{"compound": "Pb2SnS3", "space_group": "P-3m1", "method": "LDA", "average volume per atom [Å3/atom]": 24.2}
{"compound": "Mg2CdHg4S7", "space_group": "R3m", "method": "PET-OMat-S+D3(BJ) (machine-learned potential)", "average volume per atom [Å3/atom]": 24.7}
{"compound": "LuHTeSe", "space_group": "Pm, #6", "method": "LDA", "average volume per atom [Å3/atom]": 23.9}
{"compound": "ZnCN₂", "space_group": "I-42d, #122", "system": "-0.5% uniaxial strain along [110]", "method": "r²SCAN", "average volume per atom [Å3/atom]": 13.0, "experiment": "unstrained ZnCN2 (I-42d): volume = 13.16 Å³/atom (293 K, diffraction)"}
{"compound": "Sc2Zr2CoNiZn2", "space_group": "I4mm", "method": "HSE", "average volume per atom [Å3/atom]": 17.2}
{"compound": "LiRh₂Al", "space_group": "Fm-3m, #225", "method": "OFR2", "average volume per atom [Å3/atom]": 12.6}
{"compound": "low quartz (SiO₂)", "method": "rigid-ion Morse (force field)", "average volume per atom [Å3/atom]": 12.7, "experiment": "volume = 12.56 Å³/atom (diffraction)"}
{"compound": "In₄GaN₂Sb₃", "space_group": "R3m, #160", "method": "PET-OMat-S (machine-learned potential)", "average volume per atom [Å3/atom]": 26.1}
{"compound": "Mg₂PtPd", "space_group": "Cmmm, #65", "method": "GGA-PBEsol", "average volume per atom [Å3/atom]": 15.4}
{"compound": "InGa₆P₇", "space_group": "Imm2, #44", "system": "+2.4% biaxial strain in the (001) plane", "method": "GGA-PBEsol", "average volume per atom [Å3/atom]": 21.3}
{"compound": "MgCdZn3S5", "space_group": "R3m", "system": "+2% uniaxial strain along [1-100]", "method": "MACE-MPA-0 (machine-learned potential)", "average volume per atom [Å3/atom]": 22.1}
{"compound": "wurtzite MgSe", "method": "PET-OMAD-S (machine-learned potential)", "average volume per atom [Å3/atom]": 26.1}
{"compound": "Sr₂TeBr₂", "space_group": "R-3m, #166", "method": "rev-vdW-DF2", "average volume per atom [Å3/atom]": 37.2}
{"compound": "MgHgSnPbP₄", "space_group": "I-4, #82", "method": "PBEsol+D3(BJ)", "average volume per atom [Å3/atom]": 25.0}
{"compound": "HP-clinoenstatite MgSiO₃", "method": "GGA-PBEsol", "average volume per atom [Å3/atom]": 10.1, "experiment": "MgSiO3 (Pbca): volume = 10.39 Å³/atom (diffraction)"}
{"compound": "NiCu3", "space_group": "Pm-3m", "method": "r2SCAN+rVV10", "average volume per atom [Å3/atom]": 11.0}
{"compound": "Rh₃Pt₃Au₂Zn₄", "space_group": "I4/mmm, #139", "method": "HSE", "average volume per atom [Å3/atom]": 14.5}
{"compound": "W3Mo", "space_group": "Pmm2", "method": "GGA-PBEsol", "average volume per atom [Å3/atom]": 15.8}
{"compound": "B₄P₂BiSb", "space_group": "P-4m2, #115", "method": "rev-vdW-DF2", "average volume per atom [Å3/atom]": 15.4}
{"compound": "ordered Mg₀.₂₅Zn₀.₇₅S", "space_group": "P-4m2, #115", "method": "WC", "average volume per atom [Å3/atom]": 20.0}
{"compound": "CsLiZnSe₂", "space_group": "I-4m2, #119", "method": "WC", "average volume per atom [Å3/atom]": 25.1}
{"compound": "BaSiClF₅", "space_group": "I4mm, #107", "method": "PET-MAD-S 1.6+D3(BJ) (machine-learned potential)", "average volume per atom [Å3/atom]": 21.3}
{"compound": "Sr₂ZnPAs", "space_group": "P2₁/m, #11", "method": "r2SCAN+D3(BJ)", "average volume per atom [Å3/atom]": 27.2}
{"compound": "InGaAlAs₃", "space_group": "Cc, #9", "method": "HSE", "average volume per atom [Å3/atom]": 24.6}